First-principles data

r2SCAN meta-GGA predicts that LiRuAl2 [Fm-3m, no. 225] has a calculated energy gap of 0.00 eV.
GGA-PBEsol predicts that zinc blende beryllium telluride (at a pressure of 6 GPa) has a calculated energy gap of 1.56 eV. In experiments on BeTe (zincblende, F-43m) at ambient pressure, the band gap is 2.7 eV.
r2SCAN+rVV10 gives AlBN2 [Cm, no. 8] a calculated energy gap of 3.52 eV.
r2SCAN meta-GGA predicts that Ba2NBr [R-3m] (on the lattice of Ba2NCl) has a calculated energy gap of 1.09 eV.
GGA-PBE gives rock-salt NaF [Fm-3m] a calculated energy gap of 6.09 eV. Experiment gives it a band gap of 12.0 eV (298 K, approximate value).
GGA-PBEsol gives TiTaGe2 [R-3m] a calculated energy gap of 0.00 eV.
DFT-LDA predicts that rhombohedral lanthanum oxyfluoride [R-3m, no. 166] has a calculated energy gap of 4.16 eV.
GGA-PBEsol gives potassium tetrabromoplatinate(II) (K2PtBr4) [P4/mmm, no. 123] a calculated energy gap of 1.39 eV.
GW (G₀W₀@PBEsol) gives antifluorite sodium selenide a calculated energy gap of 3.57 eV.
PBEsol+D3 predicts that zinc-blende AlP [F-43m] (at 2 GPa) has a calculated energy gap of 1.38 eV. In experiments on AlP (F-43m) at ambient pressure, the band gap is 2.5 eV (4 K, excitonic edge of the indirect gap).
SCAN gives ordered Ge0.5Si0.5C [R3m, no. 160] a calculated energy gap of 0.58 eV.
DFT-LDA predicts that ScY2GaN4 [R-3m, no. 166] has a calculated energy gap of 0.44 eV.
LDA (VWN) predicts that cubic potassium bismuthide (at a pressure of 0.5 GPa) has a calculated energy gap of 0.20 eV.
HSE06 hybrid DFT gives ordered Sc0.5Al0.5N [P3m1, no. 156] (ε_biax = -1.5% in the (0001) plane) a calculated energy gap of 4.46 eV.
GGA-PBEsol gives rock salt sodium hydride a calculated energy gap of 3.60 eV.
HSE06@PBE predicts that PbFBr [P4/nmm] (on the lattice of PbFCl) has a calculated energy gap of 3.39 eV.